Simulation summary

At the PET-OMAD-S (machine-learned potential) level, Mg3P2 (P-3m1) shows a B0 of 62 GPa. According to DFT-LDA, VCo2Al (Fm-3m) has an average volume per atom of 11.1 Å³/atom. At the DFT-LDA level, Pb3CdTe4 (Imma) shows an average volume per atom of 30.7 Å³/atom. At the PBE+D3(BJ) level, TaZrTe4 (P2/m) shows an average distance from the Zr site to its 6 nearest neighbors of 2.863 angstrom. According to DFT (PBE), TaN (P63mc) has a formation energy per atom of -0.77 eV atom⁻¹. Measurements on TaN (phase not stated) find a formation enthalpy of -58.2 kcal/mol (298 K). According to HSE06@PBE, MgIn2HfO6 (P-3m1) (+0.75% uniaxial strain along [11-20]) has a calculated minimum direct energy gap of 2.980 eV. At the DFT (PBEsol) level, Cu2O (Pn-3m) (+2.4% biaxial strain in the (001) plane, other dimensions held) shows a calculated minimum direct energy gap of 0.442 eV. As measured, unstrained Cu2O (cuprite, Pn-3m) has a band gap of 2.2 eV. According to DFT (PBE), a sheet of HfSnSe4 has a D(E) averaged from about 0.2 eV below to about 0.2 eV above EF of 0.187 states/eV per atom. At the DFT (PBEsol) level, ordered Ba0.5Sr0.5TiO3 (Cm) (uniaxially strained by -1.5% along [010], zero transverse strain) shows a ΔE vs. the undeformed cell of 2.947 meV atom⁻¹ and an axial stress under uniaxial loading (tensile positive) of -5.037 GPa. At the DFT (PBEsol) level, Sr3P4 (Fdd2) shows an average volume per atom of 25.2 Å³/atom. In experiments on it, the volume is 25.90 Å³/atom (diffraction). At the DFT (PBEsol) level, TiSiC2 (R3m) (+3.6% uniaxial strain along [0001]) shows a ΔE vs. the undeformed cell of 14.88 meV atom⁻¹ and an axial stress under uniaxial loading (tensile positive) of 11.53 GPa. According to DFT (PBE), NbMo3N4 (P-6m2) has an a of 2.879 angstrom, a unit-cell edge length c of 22.90 angstrom, a crystal density of 8.823 g/cm³, an average nearest-neighbor distance of 2.189 angstrom, a shortest center-to-vertex distance in the Mo coordination polyhedron of 2.184 angstrom and a maximum distance from Mo to its first-shell neighbors of 2.187 angstrom.